DFT results

V5Au in Cmmm | vdW-DF3-opt1 | volume 14 Å³ per atom
LaScS2 in #160 | vdW-DF3-opt1 | volume 21 Å³ per atom
TiVGaAl in #47 | GGA-PBEsol | volume 14 Å³ per atom
Cd4S3Te in #8 | GGA-PBEsol | volume 27 Å³ per atom
InAl3As2Sb2 in R3m, +1.5% biaxial strain in the (0001) plane | HSE06 | volume 28 Å³ per atom
Mg2Hg5STe6 in #160 | LDA | volume 31 Å³ per atom
Ga2AlP2As in #164, under 3 GPa pressure | GGA-PBEsol | volume 17 Å³ per atom
MgHg3S4 in #215 | HSE06 | volume 25 Å³ per atom
ZrTiN in Cmmm | PET-MAD-S 1.6 (machine-learned potential) | volume 14 Å³ per atom
CdWS4 in #88 | HSE06 | volume 29 Å³ per atom
MnCo2Sn in #123 | HSE06 (remark: doubtful) | volume 15 Å³ per atom [experiment: MnCo2Sn (Fm-3m): volume 13.57 Å³/atom (diffraction)]
Sr2CaSb2 in Cmc21 | GGA-PBEsol | volume 36 Å³ per atom
MgCd2ZnSe4 in #160 | HSE06 | volume 27 Å³ per atom
In2GeBr2I2 in #12 | r²SCAN (remark: doubtful: it relaxed to a cell whose proportions differ from the given one's by over 8%) | volume 35 Å³ per atom
Ge2STeSe2 in Cm | rVV10 | volume 30 Å³ per atom
Ge2TeSe in Pm | GGA-PBEsol | volume 24 Å³ per atom
rock salt InP, (110) in-plane biaxial strain of -0.5% | CHGNet 0.3.0 (machine-learned potential) | volume 21 Å³ per atom [experiment: unstrained InP (F-43m): volume 25.03 Å³/atom (diffraction)]
SiGe in #164, (0001) in-plane biaxial strain of -0.75% | GFN1-xTB (tight binding) | volume 23 Å³ per atom
Zr2SeS in #74 | GGA-PBEsol | volume 18 Å³ per atom
Ru3Zn2Si in #10 | mBEEF | volume 13 Å³ per atom
HfPtPdCu in #119, (001) in-plane biaxial strain of +1.6% | GGA-PBEsol | volume 15 Å³ per atom
Ir5Ni in #123, (110) in-plane biaxial strain of +1% | r²SCAN | volume 14 Å³ per atom
RuSe2 in #205 | r²SCAN | volume 18 Å³ per atom [experiment: volume 17.42 Å³/atom (diffraction)]
HfZr3N2 in #38 | GGA-PBEsol | volume 16 Å³ per atom